| Compound | Symmetry | Case | Theory | Remark | Result | lab value |
|---|---|---|---|---|---|---|
| potassium magnesium rhodium chloride KMgRhCl6 | P312, No. 149 | - | BEEF-vdW | doubtful | CBM effective mass 3.71 m_e | - |
| Al2In2NSb3 | Pmm2, No. 25 | - | AM05 | - | average DOS within approximately ±0.4 eV of the Fermi level 0.185 states/eV per atom | - |
| lithium copper scandium selenide LiCuSc2Se4 | I-42m, No. 121 | under +5.4% shear between [100] and [001] | vdW-DF2 | - | elastic strain energy 3.713 meV/atom; σ_shear 0.815 GPa | - |
| Ag4SiGeO6 | Cm, No. 8 | - | BLYP | doubtful: it includes the strain energy of another functional's geometry | E_f -1.1 eV per atom | - |
| Ba2CsO6At | R-3, No. 148 | - | DFT (PBEsol) | - | K_0 44 GPa | - |
| 15R-ZnS | R3m | -1.5% uniaxial strain along [1-100] | PET-OMAD-S (machine-learned potential) | - | elastic strain energy 1.315 meV/atom; axial stress under uniaxial loading (tensile positive) -1.429 GPa | - |
| alpha-PbO2 | Pbcn | -0.5% uniaxial strain along [100] | HSE12+SOC | - | calculated minimum vertical band gap 0.837 eV; elastic strain energy 0.115 meV/atom; axial stress under uniaxial loading (tensile positive) -0.556 GPa | - |
| Na2ZnSnTe4 | I-4 | - | HSE06 hybrid DFT | - | volume per atom 36 A^3/atom | - |
| strontium arsenide Sr3As2 | P-3m1, No. 164 | - | AM05 | doubtful: it includes the strain energy of another functional's geometry | E_f -1.1 eV per atom | Sr3As2 (phase not stated): formation enthalpy = -147.3 kcal/mol (298 K) |
| cesium potassium thallium chloride Cs2KTlCl6 | Fm-3m, No. 225 | - | DFT-LDA | - | calculated band gap 2.3 eV | - |
| Nb-W compound NbW3 | Fm-3m, No. 225 | - | r2SCAN meta-GGA | - | calculated band gap 0.0 eV | - |
| hexagonal VSi2 | - | -1.2% strain applied along the [11-20] axis | DFT (PBEsol) | - | volume per atom 12 A^3/atom | unstrained VSi2 (P6422): volume = 12.82 Å³/atom (diffraction) |
| AlNbO4 | P2/c | - | HSE06 hybrid DFT | - | calculated band gap 4.8 eV | - |
| lithium tantalum niobium oxide Li2TaNbO6 | P1, No. 1 | - | DFT (PBEsol) | - | K_0 75 GPa | - |
| gold gallium aluminum antimonide Au3GaAlSb5 | R3m, No. 160 | - | PET-OMAD-S (machine-learned potential) | - | K_0 58 GPa | - |
| barium hafnium nitride BaHfN2 | I-42d, No. 122 | - | r2SCAN meta-GGA | - | relative permittivity ε_r (electronic contribution, averaged over directions) 5.874; isotropically averaged refractive index n(λ → ∞) 2.424; birefringence (n_e − n_o) -0.103 | - |
| Rh-Cu-Ga compound RhCuGa2 | I-4m2, No. 119 | - | PET-OMat-S (machine-learned potential) | - | volume per atom 14 A^3/atom | - |
| CS2 | Pa-3 | - | HSE06+D3 | - | density ρ 1.373 g cm⁻³; average nearest-neighbor distance ⟨d_NN⟩ 1.542 Å; lattice parameter a 7.168 Å; first-shell ⟨d⟩ at the S site 1.542 Å | CS2 (phase not stated): density = 1.5539 g/cm³ (157.5 K) |
| NiPt2 | I4/mmm | - | HSE06 hybrid DFT | - | calculated band gap 0.0 eV | - |
| cubic ScN | - | - | PET-OMAD-S (machine-learned potential) | - | G_VRH 164.0 GPa; Young's modulus E in the Hill approximation 383.8 GPa; elastic constant C11 408.9 GPa; elastic constant C12 86.37 GPa; elastic constant C44 165.8 GPa; polycrystalline Poisson's ratio ν (Hill average) 0.170 | - |
| gold fluoride AuF2 | Cmce, No. 64 | +1% strain applied along the [001] axis | vdW-DF2 | doubtful: the differences between the cells may be largely numerical noise or rounding; without LO-TO splitting | top zone-centre optical mode 429 cm⁻¹ | - |
| ScNb4Cu | P4/mmm | on the lattice of ScZr4Cu | DFT (PBEsol) | - | calculated band gap 0.0 eV | - |
| In5GaAsPSb4 | Cm | +1% uniaxial strain along [100] | r2SCAN meta-GGA | - | longest Sb bond length in the first coordination shell 2.862 Å; mean strain normal to the load axis -0.325 % | - |
| K3LuBr6 | R3 | - | DFT (PBEsol) | - | total (electronic + ionic) dielectric constant 6 | - |